Calculated properties

Formula & Space group & Case & Functional & Result & experiment \\
\hline
anti-La2O3-type Mg$_{3}$Sb$_{2}$ & - & P = 2 GPa & PET-MAD-S 1.6 (machine-learned potential) & volume per atom 25 Å³ per atom & Mg3Sb2 (P-3m1) at ambient pressure: volume = 26.18 Å³/atom (diffraction) \\
cubic Mg2 S4 Si1 & Fd$\bar{3}$m & - & mBJ & calculated E$_{g}$ (direct) 2.203 eV & - \\
cubic Ba3 S4 Sr1 & Pm$\bar{3}$m & - & DFT (PBEsol) & volume per atom 31 Å³ per atom & - \\
In2GaP2As & I-4m2 & - & PBE+D3 & calculated energy gap 0.3 eV & - \\
trigonal Au1 Cu1 In1 Sn1 & P3m1 & - & PET-MAD-S 1.6 (machine-learned potential) & bulk modulus B$_{0}$ 80 GPa & - \\
trigonal Al3 As2 P1 & P3m1 & - & DFT (PBE) & CBM effective mass 0.33 m0 & - \\
tetragonal Al1 Cu1 Ti1 & I4mm & - & DFT-LDA & volume per atom 14 Å³ per atom & - \\
zinc-blende AlAs & F$\bar{4}$3m & +1% strain applied along the [111] axis & HSE06@PBE & calculated E$_{g}$ (direct) 2.714 eV & unstrained AlAs (F-43m): smallest direct gap = 3.13 eV \\